compound, symmetry, case, functional, theoretical energy gap [eV], lab value
Al2PAs, P3m1, +1.2% biaxial strain in the (0001) plane, DFT-LDA, 1.56, -
HgCdS2 (mercury cadmium sulfide), R3m, constrained to the HgZnS2 lattice, HSE06@PBE, 1.31, -
BaCu2Se2 (barium copper selenide), I4/mmm, "-1.5% biaxial strain in (001), no Poisson relaxation", GGA-PBE, 0.44, unstrained BaCu2Se2 (Pnma): band gap 1.63 eV (diffuse reflectance)
trimagnesium diantimonide (Mg3Sb2), P-3m1, "-1.5% [11-20] uniaxial strain, lateral dimensions fixed", HSE06@PBE, 0.64, "unstrained Mg3Sb2 (α, P-3m1): band gap 0.82 eV (298 K)"
In2PAs, P-4m2, -, RPBE+D3, 0.22, -
rock-salt strontium monosulfide, -, -, r²SCANh, 3.43, band gap 4.3 eV (face-centred cubic)
AlPSe4, I-4, -, vdW-DF-C09, 0.94, -
TaVC2 (tantalum vanadium carbide), R3m, -, r²SCAN, 0.00, -
sodium hydrogen fluoride (NaHF2), R-3m, -, DFT-LDA, 6.74, -
SnSiO4, I-4, -, HSE06@PBE, 5.13, -
brucite MgH2O2, P-3m1, -0.5% uniaxial strain along [11-20], GW (G0W0 from PBE), 7.48, -
AlBNP, P3m1, "+2.4% biaxial strain in (0001), no Poisson relaxation", HSE06@PBE, 2.00, -
monoclinic hafnium dioxide, P21/c, -, HSE06@PBE, 5.89, band gap 5.7 eV (monoclinic)
rock-salt barium monosulfide, Fm-3m, -1.5% isotropic strain within the (111) plane, GGA-PBEsol, 1.97, unstrained BaS (Fm-3m): band gap 3.78 eV
thallium bismuth disulfide (TlBiS2), R-3m, under 4 GPa, DFT-LDA, 0.00, TlBiS2 (R-3m) at ambient pressure: band gap 0.4 eV
zinc-blende CdSe, F-43m, +1.6% biaxial strain in the (111) plane, GGA-PBEsol, 0.37, "unstrained CdSe (zincblende, F-43m): band gap 1.7 eV (300 K)"
tetragonal diplatinum silicide, -, under 6 GPa, GGA-PBE, 0.00, -
stishovite (silicon(IV) oxide), -, -, DFT-LDA, 5.81, "optical gap 8.75 eV (single crystal, 290 K, optical absorption threshold)"
boron antimonide (BSb), F-43m, -, PBE0, 1.99, -
AuAg2In, P-6m2, -, AM05, 0.00, -
Sr2AsI, R-3m, -, HSE06@PBE, 2.12, -
In4Sb3N, P-43m, -, GGA-PBE, 0.00, -
SrMg2N2 (strontium magnesium nitride), P-3m1, "ε_[11-20] = +1.6%, uniaxial", AM05, 1.80, -
sulvanite-type copper niobium selenide, -, -, PW91, 1.37, "band gap 2.14 eV (powder, optical absorption)"